[r2SCAN] CuInZrS3 in P21/m (remark: without LO-TO splitting): highest zone-center phonon frequency = 325 cm⁻¹
[r2SCAN+U] monoclinic Fe₂P₂O₇ in #14 (remark: without LO-TO splitting): highest zone-center phonon frequency = 1181 cm⁻¹
[r2SCAN+rVV10] tetragonal ordered AgI₀.₇₅Br₀.₂₅ in #121 (remark: without LO-TO splitting): highest zone-center phonon frequency = 133 cm⁻¹
[r2SCAN] trigonal Hf₂TiC₃ in #164 (remark: without LO-TO splitting): highest zone-center phonon frequency = 689 cm⁻¹
[r2SCAN] La2SeF4 in R-3m (remark: without LO-TO splitting): highest zone-center phonon frequency = 356 cm⁻¹
[r2SCAN] monoclinic BaCaSbF₇ in #14 (remark: without LO-TO splitting): highest zone-center phonon frequency = 510 cm⁻¹
[r2SCAN] half-Heusler HoNiSb (remark: without LO-TO splitting): highest zone-center phonon frequency = 177 cm⁻¹
[r2SCAN+U] InCrTaO6 in P42nm (remark: has imaginary modes; without LO-TO splitting): highest zone-center phonon frequency = 824 cm⁻¹
[r2SCAN+U+rVV10] monoclinic MnF₄ in #14 (remark: without LO-TO splitting): highest zone-center phonon frequency = 766 cm⁻¹
[r2SCAN+U] Zn2VO(PO4)2 in I4cm (remark: without LO-TO splitting): highest zone-center phonon frequency = 1244 cm⁻¹
[r2SCAN] Lu2GeO5 in C2/c (remark: without LO-TO splitting): highest zone-center phonon frequency = 838 cm⁻¹
[r2SCAN] rhombohedral AgSbF₆ in #148 (remark: without LO-TO splitting): highest zone-center phonon frequency = 631 cm⁻¹
[r2SCAN] SrZn2As2 in P-3m1 (remark: without LO-TO splitting): highest zone-center phonon frequency = 193 cm⁻¹
[r2SCAN] rock-salt InP (remark: without LO-TO splitting): highest zone-center phonon frequency = 157 cm⁻¹ [expt.: InP (zincblende, F-43m): highest zone-centre phonon = 308.2 cm⁻¹ (4.2 K, quoted from earlier work)]
[r2SCAN] monoclinic Zr₂NiP in #11 (remark: without LO-TO splitting): highest zone-center phonon frequency = 351 cm⁻¹
[r2SCAN] trigonal PdTiTeO₆ in #163 (remark: without LO-TO splitting): highest zone-center phonon frequency = 678 cm⁻¹